Simulation summary

Calculations on a (100)-oriented Pd5 V2 surface [C2/c] (12.1 Å thin film) with HSE06 yield a calculated band gap of 0.0 eV.
With HSE06+D3, we obtain for Br1 C1 Cl1 Y2 [P1] a calculated band gap of 1.7 eV.
Calculations on a (100)-oriented Hg2 S4 Si1 surface [I-42m] (8.7 Å thin film) with HSEsol yield a calculated band gap of 2.8 eV.
With PBEsol, we obtain for a (010)-oriented Au2 Nb1 Ta1 surface [Cmm2] (6.3 Å thin film) a calculated band gap of 0.0 eV.
Calculations on O1 Te1 Zr1 [P4/nmm] with LDA yield a calculated band gap of 0.5 eV.
Calculations on a (010)-oriented Ga2 Hg1 Se2 surface [C2/m] (5.6 Å thin film) with HSE06 yield a calculated band gap of 1.3 eV.
With r2SCAN, we obtain for a (100)-oriented Au3 Co1 Cu2 Sn6 surface [C2/m] (6.5 Å thin film) a calculated band gap of 0.0 eV.
With r2SCAN+rVV10, we obtain for Fe1 I1 Na1 O6 [P312] a calculated band gap of 0.7 eV.
With HSE12s, we obtain for Al2 C2 Hf3 Zr3 [Cm] a calculated band gap of 0.0 eV.
Calculations on a (100)-oriented Fe5 Rh1 surface [C2/m] (17.2 Å thin film) with HSE06 yield a calculated band gap of 0.0 eV.
With rev-vdW-DF2, we obtain for Cu1 Rh5 [P4/mmm] a calculated band gap of 0.0 eV.
With HSE06, we obtain for a (110)-oriented Al1 O1 Ti3 surface [Cmcm] (5.8 Å thin film) a calculated band gap of 0.0 eV.
With r2SCAN, we obtain for a (11-20)-oriented Cu2 La1 P2 surface [P-3m1] (7.9 Å thin film) a calculated band gap of 0.0 eV.
Calculations on a (0001)-oriented Co2 Ni3 Pt1 surface [R-3m] (6.2 Å thin film) with PBEsol yield a calculated band gap of 0.0 eV.
Calculations on the (100) surface of Nb8Ni [I4/mmm] (4.8 Å film) with HSE06 yield a calculated band gap of 0.0 eV.
Calculations on an isolated sheet of Pd1 Se4 Sn1 [C2/m] (4-layer) with r2SCAN+D3(BJ) yield a calculated band gap of 0.4 eV.
Calculations on Co2 Ni2 Ta1 Zr1 [Imm2] with BEEF-vdW yield a calculated band gap of 0.0 eV.
With MS0, we obtain for a (100)-oriented ytterbium nickel borocarbide surface [I4/mmm] (3.5 Å thin film) (remark: 4f levels left out) a calculated band gap of 0.0 eV. As measured, bulk YbNi2B2C (I4/mmm) has a band gap of 0 eV (a metal, no gap).
Calculations on Al2 As1 B2 Ga2 P5 [C2] with TPSSh yield a calculated band gap of 1.3 eV.
With HSE12s, we obtain for Ti4CrGe3 [I4/mcm] a calculated band gap of 0.0 eV.
Calculations on a (110)-oriented Co2 Cu1 Nb1 surface [Fm-3m] (4.1 Å thin film) with HSE06 yield a calculated band gap of 0.0 eV.
With SCAN+rVV10, we obtain for a (001)-oriented gallium phosphide surface [P42/mnm] (5.8 Å thin film) a calculated band gap of 0.7 eV. In experiments on bulk GaP (cubic, F-43m), the band gap is 2.26 eV (300 K).
Calculations on a (001)-oriented Al1 Ni5 surface [Pmmn] (9.9 Å thin film) with PBEsol yield a calculated band gap of 0.0 eV.
With HSE06, we obtain for a (110)-oriented film of Pd2 Sc3 Zn1 (ca. 9 Å thick) a calculated band gap of 0.0 eV.
Calculations on a (010)-oriented Hf1 O6 Pb1 Sr2 surface [P21/c] (8.8 Å thin film) with HISS yield a calculated band gap of 3.8 eV.
Calculations on a (100)-oriented Ir4 Ru1 surface [I4/m] (15.1 Å thin film) with HSE06 yield a calculated band gap of 0.0 eV.
Calculations on a (101)-oriented Au4 Ge1 Mg5 surface [P4/mmm] (9.5 Å thin film) with HSE06 yield a calculated band gap of 0.0 eV.
With N12-SX, we obtain for the (0001) surface of Mg3YZn3 [P63/m] (6.8 Å film) a calculated band gap of 0.0 eV.
Calculations on a (110)-oriented film of Te1 Zr3 (~10 Å thick, outermost Te replaced by S) with HSE06 yield a calculated band gap of 0.0 eV.
Calculations on Ba2 Sr2 Zn1 [Fmmm] with PBEsol yield a calculated band gap of 0.0 eV.
Calculations on a (100)-oriented Ge2 Sn1 surface [C2/m] (H-capped slab of thickness 9.0 Å) with HSE06 yield a calculated band gap of 1.3 eV.
Calculations on a (100)-oriented Cd1 Mg1 S2 surface [P-4m2] (18.3 Å thin film) with HSE06 yield a calculated band gap of 3.1 eV.